First-principles data

SiH$_{2}$Br* dissociation to SiH$_{2}$* + Br* at the (321) surface of molybdenum
functional: optB88-vdW//rev-vdW-DF2
remark: not checked against measurements
reaction energy with each species adsorbed separately: -1.43 eV

Nb$_{5}$Ga$_{4}$ (space group P6$_{3}$/mcm), crystal structure from r2SCAN
functional: LAK + Boltzmann transport with a constant mean free path
remark: the same calculation in r2SCAN missed its lab check; the mean Hall coefficient's sign depends on the scattering that is assumed
ordinary Hall coefficient R$_{0}$ at 295 K in a weak field parallel to a (negative for electron-like carriers): 7.25 ×10⁻¹⁰ m³/C
low-field ordinary Hall coeff. (295 K, B ∥ c, n-type negative): -12.0 ×10⁻¹⁰ m³/C
direction-averaged initial slope dρ_H/dB of the ordinary Hall resistivity at 295 K (negative if electron-like): 0.835 ×10⁻¹⁰ m³/C

F$_{2}$ on amorphous Al$_{2}$O$_{3}$ with 7.2 OH/nm², coverage 0.90 per nm², reacted: split into 2 × F (on Al), 1 F-F bond opened
functional: r2SCAN+rVV10
remark: not checked against measurements; one small patch, and a learned potential made the glass; the surface is metastable, as it has a lower form; other products may be lower
E$_{ads}$ for reactive adsorption from the gas phase (negative if exothermic): -4.08 eV

ZnSe (space group F-43m), intrinsic stacking fault on (111), with 10×10²⁰ free electrons per cm³
functional: DFT-r2SCAN
expansion normal to the fault plane: 0.016 Å

Rh(CH$_{2}$CHCH$_{2}$)(CH$_{2}$CCH$_{2}$) adsorbate on Si-terminated RhSi(011) with the MnP structure (lattice axes b < a < c)
functional: r2SCAN+rVV10//rev-vdW-DF2
remark: the same calculation in rev-vdW-DF2 missed its lab check
ΔE$_{f}$ (vs. Rh(s), CH$_{4}$(g), H$_{2}$(g)): 5.43 eV

Si-terminated bare CoSi$_{2}$(111) surface (outermost trilayer Si-Co-Si), Cl atom (bonded to Si and Co of the surface) of reacted MoCl5 (split into Cl3Mo (on Co and Si), Cl (on Co and Si) and Cl (on Si)), adsorbate coverage of 0.91 per nm²
functional: r2SCAN ΔSCF on r2SCAN+rVV10 geometries
remark: not checked against measurements; other products may be lower
ΔBE(Cl 2p3/2) vs. Cl bonded to H in HCl(g) (adsorbate-free surface work function Φ added): -3.32 eV
initial-state component of the Cl 2p3/2 binding energy shift with respect to Cl bound to H in gaseous HCl, vacuum-referenced by adding the adsorbate-free surface's work function: 0.88 eV
final-state contribution to the Cl 2p3/2 core-level shift relative to Cl bonded to H in gas-phase HCl, with the work function of the adsorbate-free surface added: -4.20 eV

4H-SiC, B–F defect pair (B$_{C}$–F$_{i}$), 4H polytype, charge 0, Cs symmetry, local vibrational mode: the 2nd highest of 2, in a phonon gap
functional: DFT-r2SCAN
kinetic energy distribution (KED) fraction for the B atom in the defect: 0.30
fraction of the mode's kinetic energy on a nearby C atom: 0.20
mode KE fraction on one Si (1.63 Å from defect F): 0.10
kinetic energy distribution (KED) fraction for the F atom in the defect: 0.09
mode KE fraction on one Si (1.92 Å from defect B): 0.04
tilt of the defect B atom's oscillation direction away from the c-axis: 5 deg

ZnInGaO$_{4}$ (space group R3m), Na-for-In substitution (NaIn), orientationally averaged, ordered configuration, 1×10²⁰ cm⁻³ defects in the -2 charge state, without scattering by free carriers
functional: r2SCAN + T-matrix and Boltzmann transport
remark: this method missed its lab check on dopants that give free carriers; the change in the bonds probably reaches beyond the atoms calculated; the real, disordered material conducts heat much less well
κ$_{L}$ (300 K, defect mass perturbation only): 23.0 W/mK

gas-phase reaction CrCp(CO)2(NO) → CrCp(CO)(NO) + CO
functional: ωB97M-V//PBE0-D3(BJ)
remark: this method missed its lab check; unsure, as CCSD(T) disagrees; spin-contaminated; a ground state's spin is unsure
BDE at 298 K: 115.2 kJ mol⁻¹
ΔG$_{rxn}$ at 298 K and 1 bar: 63 kJ mol⁻¹
ΔG$_{rxn}$ at 500 K and 1 bar: 27 kJ mol⁻¹
ΔG$_{rxn}$ at 700 K and 1 bar: -9 kJ mol⁻¹

gas-phase reaction Ni(dmap)2 + HF → NiF(dmap) + Hdmap, dmap: 1-dimethylamino-2-propoxo
functional: ωB97M(2)//PBE0-D3(BJ)
remark: not checked against measurements; far from the other functionals; a ground state's spin is unsure
ΔH(298 K) of reaction: 113.0 kJ mol⁻¹

gas-phase reaction Al(OMe)3 → Al(OMe)2 + OMe
functional: a collision-limit estimate on r2SCAN-D4//PBE0-D3(BJ)
remark: not checked against measurements
log10 of an upper bound on the high-pressure rate constant in s⁻¹ at 200 °C: -29.5
log10 of an upper bound on the high-pressure rate constant in s⁻¹ at 300 °C: -21.0
log10 of an upper bound on the high-pressure rate constant in s⁻¹ at 400 °C: -14.9

wurtzite ZnO (space group P6$_{3}$mc), Al–vacancy defect pair (AlZn–VZn), charge 0, spin 1/2, about C1 symmetry, nucleus: Al with 4 O at 1.73 to 1.80 Å, part of the defect, 5.26 Å from the atom with the most spin
functional: r2SCAN on HSE06 geometries
²⁷Al C$_{Q}$: -6.00 MHz
local spin population from Voronoi analysis: 0.000 electrons

gaseous (tert-butylimido)tris(dimethylamido)tantalum (Ta(NtBu)(NMe2)3), Ta atom (bonded to 4 N), free gas-phase molecule
functional: RPBE ΔSCF on r2SCAN+rVV10 geometries
remark: its lab check passed, but lacked some of these elements; less sure for a transition metal in a compound
Ta 4f7/2 XPS peak shift in binding energy, referenced to Ta with 5 bonded Cl neighbours in TaCl$_{5}$ vapour: -4.64 eV

NbF$_{5}$(ads) → NbF$_{4}$(ads) + F(ads) on Si-terminated NbSi$_{2}$(10$\bar{1}$2)
functional: optB88-vdW//rev-vdW-DF2
remark: the same calculation in rev-vdW-DF2 missed its lab check
E$_{TS}$ − E$_{IS}$, with the adsorbed reactant as initial state: 0.01 eV
TS energy vs. gas-phase reactant: -0.77 eV

NaAlSi (space group P4/nmm)
functional: DFT-r2SCAN
length of lattice vector a: 4.112 Å
cell length c: 7.316 Å
experimental value: a = 4.135, c = 7.379 Å (diffraction)

oxygen vacancy (V_O) close to the interface between amorphous HfO$_{2}$ and amorphous InGaZn$_{4}$O$_{7}$, 5.1 Å deep in the a-InGaZn$_{4}$O$_{7}$ layer measured from interface 2, bonded to 2 Ga and 2 Zn
functional: HISS
remark: one site in one model; one charge is only metastable; the defect moves or rebonds away from this site; a lower structure may be missing; the same calculation in HSE06 missed its lab check
ε(+2/+1) − E$_{VBM}$, a-InGaZn$_{4}$O$_{7}$: 5.04 eV

conversion of adsorbed CH2C(O)CHCCHCH and adsorbed oxygen into adsorbed CH2C(O)CHCCHC and adsorbed OH on Rh(111)
functional: harmonic transition-state theory on r2SCAN+rVV10//rev-vdW-DF2
remark: the same calculation in rev-vdW-DF2 missed its lab check on barriers; the slab's lower magnetic state isn't used
log10 of the site-normalized forward rate constant in s⁻¹ at unit coverages, 200 °C: -2.7
log10 of the site-normalized forward rate constant in s⁻¹ at unit coverages, 300 °C: 0.1
log10 of the site-normalized forward rate constant in s⁻¹ at unit coverages, 400 °C: 2.1
log10 of the reverse rate coefficient in s⁻¹ per surface site at 300 °C, for unit coverages of the reacting species: 2.1

0.25 ML O(fcc)/Ir(111)-(2×2), O atom (in C2H5O; bonded to C, and to Ir of the surface) of reacted Si(OEt)4 (split into C6H15O3Si (on Ir and O) and C2H5O (on Ir)), adsorbate coverage of 0.98 per nm²
functional: RPBE ΔSCF on r2SCAN+rVV10 geometries
remark: its lab check passed, but had no case like this; other products may be lower
O 1s binding energy (referenced to the Fermi level, calibrated to one measured line): 529.64 eV

Mo substituting for one Sc atom at a depth of 4.9 Å in Al/Sc-terminated Al$_{3}$Sc(111)
functional: rev-vdW-DF2
Δz of Mo from the topmost clean-surface atoms (positive outward): -4.95 Å
Mo displacement from the ideal lattice site: 0.03 Å
Mo–Al nearest-neighbour distance: 2.84 Å
Bader charge of the molybdenum atom: -1.07 e
max. host atom displacement: 0.09 Å

otherwise clean Si(001)-(2×1) with rebonded SB step edges, reaction CH3* + H* → CH4(g) (recombinative desorption) at two neighbouring rebonded atoms at a step's foot (Si-CH3 and Si-H), 4.73 nm² slab cell
functional: transition-state theory on RPBE//r2SCAN+rVV10
remark: r2SCAN+rVV10 missed its lab check on barriers; a structure isn't fully relaxed; its electronic state is in doubt; the steps were kept buckled, though a level form with spins is lower in some methods
log10(k/s⁻¹) at 400 °C: -7.6
log10(k/s⁻¹) at 600 °C: -2.8
log10(k/s⁻¹) at 800 °C: 0.3
log10(k/s⁻¹) at 1000 °C: 2.3

zinc-blende GaAs, Sb-for-As substitution (SbAs)
functional: DFT-HSE06
only stable charge state q: 0.00 e

aqueous conversion of [Ru(C2HO4)(H2O)5]²⁺ (octahedral, doublet, ligand bound by 1 carboxyl O, protonated at carboxyl O) to [Ru(C2HO4)(H2O)4]²⁺ (octahedral, doublet, ligand bound by 2 carboxyl O, protonated at carboxyl O), balanced by liquid water; ligand, in any protonation state: oxalate
functional: ωB97M-V/SMD//B3LYP-D4 with no outer waters
remark: not checked against measurements
standard Gibbs free energy change at 25 °C: -1.3 kJ mol⁻¹

alpha-Ga2O3 (space group R-3c), Zn on Ga's site
functional: DD-RSH-CAM
remark: the host's gap may be too wide; this method missed its lab check
(1+/1-) charge transition level above the VBM: 1.71 eV
(1+/1-) charge transition level below the CBM: 4.19 eV

polar orthorhombic (Pca21) Hf$_{0.5}$Zr$_{0.5}$O$_{2}$ with Ce on 6.25% of the cation sites, (001) thin film under -3% biaxial strain, one quasirandom Hf$_{15}$Zr$_{15}$Ce$_{2}$O$_{64}$ supercell
functional: DFT-PBEsol
remark: not checked against measurements
unit-cell dimension a: 5.103 Å
unit-cell edge b: 4.909 Å
cell length c: 5.196 Å

gaseous MoCp2Cl⁺, singlet, cation of: chlorobis(cyclopentadienyl)molybdenum
functional: ωB97X-D3(BJ)
remark: a ground state's spin is unsure
minimum Mo–C distance between central atom and ligand: 2.262 Å
longest Mo–C distance from the central atom to a ligand: 2.335 Å
Mo-Cl internuclear distance: 2.273 Å
θ(Cl-Mo-Cp): 110 deg
Cp(centroid)–Mo–Cp(centroid) angle: 139 deg

excess Ir atom in non-crystalline TaB$_{2}$, largest interstitial voids as initial sites, relaxed, arithmetic mean over sites
functional: PBEsol on r2SCAN geometries
remark: not checked against measurements; a learned potential made the glass
E$_{sol}$ vs. bulk Ir: 0.01 eV

amorphous InGaO_x (In/Ga = 3/1), In atom (bonded to 5 O at 2.06 to 2.21 Å), quenched sample no. 2, free of defects
functional: DFT-r2SCAN
remark: such values missed their lab check, which had only other elements; a learned potential made the glass
¹¹⁵In NMR quadrupolar coupling parameter C_Q: 354 MHz
electric field gradient asymmetry parameter: 0.47

AlMe3 adsorbed on α-cristobalite SiO2(101) with 4.9 Si-CH3 per nm², non-dissociative adsorption, θ = 0.61 nm⁻²
functional: HSE06-D3//r2SCAN+rVV10
remark: not checked against measurements; counts from the monomer, though the vapour can be largely dimers
energy of adsorption, negative when adsorption is favorable: -0.48 eV

HfSi(210) surface reaction HfI$_{2}$* → HfI* + I* (Si-terminated slab, cell edges b < c < a)
functional: r2SCAN+rVV10//rev-vdW-DF2
remark: this method puts whole depositions too far uphill
reaction energy with each species adsorbed separately: 1.16 eV

adlayer of Me-amd on Al/Rh-terminated RhAl(110), 1.01 nm² cell, Me-amd: N,N'-dimethylacetamidinate
functional: r2SCAN+rVV10//rev-vdW-DF2
remark: not checked against measurements; a forced packing, past saturation
mean formation energy per adsorbate at 4.9 per nm², referenced to CH$_{4}$(g), NH$_{3}$(g) and H$_{2}$(g): 4.91 eV

free-standing HfO$_{2}$ slab (parent phase: antipolar orthorhombic Pbca, orientation: (100), cation layers: 6), hkl in the 10.0 × 5.2 × 5.0 Å cell setting, 2 NH$_{3}$/26 Å² adsorbed on each face
functional: r2SCAN+rVV10
remark: not checked against measurements
cation layer 1–2 spacing (surface layer = 1, avg. of both sides): 2.285 Å
cation layer 2–3 spacing (surface layer = 1, avg. of both sides): 2.688 Å
cation layer 3–4 spacing (surface layer = 1, avg. of both sides): 2.298 Å

aqueous conversion of [Bi(C6H4O2)(H2O)3]⁺ (square pyramidal, singlet, ligand bound by 2 phenolic O) to [Bi(C6H4O2)(H2O)5]⁺ (capped trigonal prismatic, singlet, ligand bound by 2 phenolic O), balanced by liquid water; ligand, in any protonation state: catecholate
functional: ωB97M-V/SMD//B3LYP-D4 with 12 explicit outer waters and a learned potential's vibrations
remark: not checked against measurements; unsure by about 10 kJ/mol
standard Gibbs free energy change at 25 °C: 2.0 kJ mol⁻¹